Calculations on orthorhombic TaTiCo2Pt2Al2 [No. 25] (1 + 1 superlattice) with GGA-PBEsol yield a formation energy from the elements of -0.56 eV/atom.
With GGA-PBEsol, we obtain for orthorhombic TaFe2Ni2Zn [No. 44] (1 + 1 superlattice) a formation energy from the elements of -0.13 eV/atom.
With GGA-PBEsol, we obtain for rhombohedral Nb2Cr3Co [No. 166] a mean density of states in a window of roughly ±0.4 eV centred on E_F of 1.352 states/eV per atom.
With r²SCAN, we obtain for trigonal NaLiB2C2 [No. 164] (3 + 3 superlattice) a formation energy from the elements of -0.33 eV/atom.
With GGA-PBEsol, we obtain for orthorhombic NbNiPd [No. 59] (2 + 2 superlattice) a formation energy from the elements of -0.33 eV/atom.
With r²SCAN+SOC, we obtain for alpha2-trititanium aluminide (remark: doubtful: it includes the strain energy of another functional's geometry) a formation energy from the elements of -0.31 eV/atom. Experimentally, it has a formation enthalpy of -100 kJ/mol.
Calculations on monoclinic HfZrAl3 [No. 9] (2 + 2 superlattice) with AM05 yield a mean density of states in a window of roughly ±0.4 eV centred on E_F of 0.557 states/eV per atom.
Calculations on hexagonal delafossite ScCuO2 with MACE-MPA-0 (machine-learned potential) yield a V/N of 13.1 Å3/atom. Measurements on ScCuO2 (P63/mmc) find a volume of 12.74 Å³/atom (290 K, diffraction).
Calculations on tetragonal LiCuAl2Se2S2 [No. 81] (2 + 2 superlattice) with r²SCAN yield a V/N of 20.5 Å3/atom.
With r²SCAN, we obtain for monoclinic Ti3Nb3Si2 [No. 11] (2 + 2 superlattice) a mean density of states in a window of roughly ±0.4 eV centred on E_F of 0.812 states/eV per atom.
With SevenNet-0 (machine-learned potential), we obtain for orthorhombic Pd5Pt5Ru2 [No. 51] (2 + 2 superlattice) a formation energy from the elements of 0.08 eV/atom.
Calculations on LaLuO3 [P2/c] (2 + 2 superlattice) with HSE06+BSE yield a refractive index at λ = 589 nm from the Bethe–Salpeter equation of 2.170.